Simulation summary

PBE gives GeTi₂O₆ (001) (C2) (5.9 Å thick) an ionization energy of 6.90 eV. PBEsol predicts that cubic dimagnesium germanide has an a of 6.361 Å. Measurements on Mg2Ge (Fm-3m) find a = 6.38 Å (antifluorite, 298 K). PBE predicts that tetragonal SrTiO3 (I4/mcm) has an average electron effective mass of 0.58 mₑ. When it is measured, the electron mass is 1.5 m_e (single crystal, quantum oscillations). PBEsol gives Bi substituting for Ge (site 2 of 2) in CaMgGe2Si2 (R3m) (1 in 8) a density of states within about 0.4 eV of the Fermi energy of 0.304 states/eV per atom.